DFT results

Al$_3$GaMg$_2$O$_8$ (#8), +1.5% uniaxial deformation along [010], cell otherwise fixed / PBE0@PBE / calculated minimum direct energy gap: 5.712 eV
MgSrH$_4$ (#36), P = 4 GPa / mBJ / calculated minimum direct energy gap: 4.724 eV
ScIn$_2$BN$_4$ (#8), constrained to the Ga$_2$ScBN$_4$ lattice / rSCAN / calculated minimum direct energy gap: 1.352 eV
CdS, free-standing 2D crystal / HSE06@PBE / calculated minimum direct energy gap: 3.198 eV
CdMg$_3$S$_4$ (#215), -4.5% isotropic strain within the (111) plane / GW (G₀W₀@PBEsol) / calculated minimum direct energy gap: 3.937 eV
GaInS$_2$ (#187), -1.2% strain applied along the [0001] axis / HSE06@PBE / calculated minimum direct energy gap: 1.690 eV
TiZrBa$_2$O$_6$ (#99), input structure in space group P4mm / LDA / calculated minimum direct energy gap: 2.314 eV
SiO$_2$ (#179) / HSE06 / calculated minimum direct energy gap: 7.504 eV; vs measured: SiO2 (P42/mnm): optical gap = 8.75 eV (single crystal, 290 K, optical absorption threshold)
RuO$_4$ (#15), -0.8% strain applied along the [001] axis / HSE06@PBE / calculated minimum direct energy gap: 3.759 eV
HfSn$_2$S$_6$ (#164), -3% isotropic strain within the (0001) plane / HSE06@PBE / calculated minimum direct energy gap: 2.418 eV
Ga$_2$CS (#156) / PW91 / calculated minimum direct energy gap: 1.511 eV
ZnMgO$_2$ (#115), -1% isotropic strain within the (001) plane / GW (G₀W₀@PBE) / calculated minimum direct energy gap: 3.865 eV; vs measured: ZnMgO2 (alloy, P63mc): band gap = 4.5 eV (film)
Ga5P2As2Sb (Imm2) / HSE06+D3(BJ) / calculated minimum direct energy gap: 1.287 eV
Ba$_6$SiGeO$_{10}$ (#121) / GGA-PBEsol / calculated minimum direct energy gap: 3.103 eV
Ba2TiSnO6 (P4/mmm), -1% biaxial strain in the (001) plane / GGA-PBE / calculated minimum direct energy gap: 2.015 eV
Mg$_4$SeTe$_3$ (#156), +0.5% isotropic strain within the (0001) plane / HSE06@PBE / calculated minimum direct energy gap: 2.711 eV